Simulation summary

formula  space group  case  experiment  functional  remark  volume per atom [Å3/atom]
Ti2WSn  #63  -  -  r2SCAN  -  17.2
CaV2O6 (calcium metavanadate)  #12  biaxial ε∥ = +2.4%, (001) plane  -  PBEsol  -  15.0
BeTiIrAl  #216  -  -  PET-OMat-S (machine-learned potential)  -  13.5
TiW2Mo4Al  #160  75% unlike-species pairs, R3m ordering  -  EAM (force field)  -  16.3
Hf2MoGa2  #127  -  -  PBEsol  -  17.4
RuNiAl2  #123  -  -  PBEsol  -  12.5
Sb2Se2Te  #166  -  Sb2Se2Te (R3m): volume 28.79 Å³/atom (diffraction)  LDA  -  27.1
CdAl4Sb4O  #160  -  -  PBEsol  -  26.7
SrMg2Ir4Si4  #121  2.5 GPa  -  MACE-MPA-0 (machine-learned potential)  -  17.9
Ca2CrN3  #2  -  volume 13.78 Å³/atom (173 K, diffraction)  HSE06  -  13.5
Li8AgAuBr6  Immm  -  -  PBEsol  -  19.9
CoCuAl  #156  -  -  r2SCAN  -  12.4
Nb2TiMo  #123  -  -  PBEsol  -  16.6
NbO (niobium monoxide)  #221  -  volume 12.44 Å³/atom (diffraction)  LDA  -  11.9
CaCoIn  #62  0.5 GPa  -  HSE06  -  20.4
Sc2CoGaGe  #12  uniaxial strain ∥ [100]: -1.5%  -  PBEsol  -  16.6
Cu6SiO8  #216  -  -  HSE06  -  14.6
TaNb6MoC4  #156  -  -  PBEsol  -  13.6
monoclinic Na2Co2TeO6  -  -  -  MACE-MPA-0 (machine-learned potential)  doubtful: the cells may differ in a second way, such as a distortion that only some of them made, so their differences needn't come from the stated change  12.7
CsZn2I5  #5  -  -  HSE12+SOC  -  44.7
Ga2ScAl3N4P2  Cm  -  -  r2SCAN  -  14.4
AlN (aluminum nitride)  #160  -  AlN (P63mc): volume 10.43 Å³/atom (diffraction)  r2SCAN  -  10.4
PtS2 (platinum disulfide)  #166  2 GPa  PtS2 (P-3m1) at ambient pressure: volume 18.26 Å³/atom (diffraction)  HSE06+D3  -  20.6
β-tin monosulfide  -  biaxial ε∥ = +2%, (010) plane  unstrained SnS (Pnma): volume 24.19 Å³/atom (diffraction)  PBEsol  -  23.8
AlGaSSe2  #44  -  -  r2SCAN  -  27.5
C10H6O2  #2  0.5 GPa  -  HSE06+D3  -  9.7
TiRu5Al4  #123  10 GPa  -  PBEsol  -  12.8
Rb2NaSbO4  I-4  -  -  HSE06  -  20.3
A15 Nb3Pt  Pm-3n  -  volume 17.13 Å³/atom (diffraction)  r2SCAN+rVV10  -  17.1
C3H3BrN2O3  #11  -  -  r2SCAN+D3(BJ)  -  11.7
Ni5RuAl6  Cmmm  -  -  r2SCAN  -  12.0
HgInBr4  P-1  -  -  r2SCAN+D3(BJ)  -  33.2